Calculated properties

Nb2FeS6 (Cc, No. 9) / HISS / net moment: 0.0 μB/atom
MnN2Se2 (P-3m1, No. 164) / TASK / net moment: 0.6 μB/atom
Co5Cr (P-62m, No. 189) / PBEsol (remark: doubtful) / net moment: 0.6 μB/atom
AlFeCu2O4 (P-3m1, No. 164), +3% biaxial strain in the (10-10) plane, other dimensions held / PBEsol / net moment: 0.1 μB/atom
Ni4Pd2FeMn (P4/mmm, No. 123), +1% biaxial strain in the (001) plane, other dimensions held / optB88-vdW / net moment: 1.2 μB/atom
TaFeBa2O6 (P4/mmm, No. 123), +0.8% biaxial strain in the (001) plane / LDA (remark: not the ground state) / net moment: 0.4 μB/atom
CoIr2Fe (Pmmn, No. 59), +2% biaxial strain in the (001) plane, other dimensions held / r²SCAN / net moment: 1.1 μB/atom
Al7Co2Mn2 (C2/m, No. 12), +2% biaxial strain in the (001) plane, other dimensions held / PBEsol (remark: doubtful: this method may have relaxed the cell to another structure than the given one) / net moment: 0.0 μB/atom
NiO (I4/mmm), spins 120° spiral / rev-vdW-DF2 / net moment: 0.0 μB/atom
CoMn2Ge (P4/mmm, No. 123), -3% biaxial strain in the (001) plane / LDA / net moment: 1.3 μB/atom; vs lab value: unstrained CoMn2Ge (F-43m): saturation moment per atom = 0.7475 μB (polycrystal, 5 K, SQUID)
NiReBa2O6 (Fm-3m, No. 225) / HSE06 / net moment: 0.3 μB/atom; vs lab value: saturation moment per atom = 0.1 μB
L12 Mn3Ge (Pm-3m), +0.8% biaxial strain in the (111) plane / LAK / net moment: 2.5 μB/atom; vs lab value: unstrained Mn3Ge (D0_22, I4/mmm): saturation moment per atom = 0.23 μB (298 K, composition Mn3.4Ge)
Cu3Co5 (R-3m, No. 166), +0.75% biaxial strain in the (0001) plane / PBEsol / net moment: 1.1 μB/atom
O (P42/mnm, No. 136) / LDA / net moment: 1.0 μB/atom
Pb2Ir3Co3Ca4 (R-3m, No. 166) / LDA / net moment: 0.3 μB/atom
double perovskite OsCuBa2O6, -1.5% biaxial strain in the (001) plane / PBEsol / net moment: 0.1 μB/atom